Simulation summary

Compound, Space group, Case, Theory, Remark, Result, observed
MgZn₅O₆, No. 8, +2.4% biaxial strain in the (001) plane, MACE-MPA-0 (machine-learned potential), -, atomic volume 13 Å³ per atom, -
AuI (gold monoiodide), No. 138, -, PBE0, -, calculated smallest direct gap 3.225 eV, -
AlB₅As₆, No. 38, -, PBE+D3(BJ), -, me* 0.15 m_e, -
VSiC₂, No. 186, -, revPBE, -, D(E) averaged from about 0.2 eV below to about 0.2 eV above EF 0.534 states/eV per atom, -
KYS₂, No. 166, -3% biaxial strain in the (0001) plane, DFT-PBE, without LO-TO splitting, highest-frequency Γ mode without LO–TO splitting 279 cm^-1, -
ordered Ga₀.₅Al₀.₅Sb, No. 160, -1.5% uniaxial strain along [0001], DFT (LDA), -, lowest zone-center optical phonon frequency (negative if imaginary) 44.70 cm^-1, -
GaBP₂, No. 187, -, hybrid DFT (HSE06), -, calculated smallest direct gap 0.849 eV, -
HfSnS2Se2, P2/m, "+3% biaxial strain in the (100) plane, other dimensions held", PET-OMat-S+D3(BJ) (machine-learned potential), -, lowest zone-center optical phonon frequency (negative if imaginary) 45.54 cm^-1, -
ThIrZn, P-62m, -, MACE-MPA-0 (machine-learned potential), -, atomic volume 20 Å³ per atom, -
Na₄SrCS, No. 187, -, DFT (r2SCAN), doubtful, D(E) averaged from about 0.2 eV below to about 0.2 eV above EF 0.139 states/eV per atom, -
NaCrSe2, R-3m, -, DFT-PBE, -, atomic volume 21 Å³ per atom, "volume = 20.50 Å³/atom (300 K, diffraction)"
CaSnZr2O6, P4/mmm, -, DFT-PBE, without LO-TO splitting, highest-frequency Γ mode without LO–TO splitting 765 cm^-1, -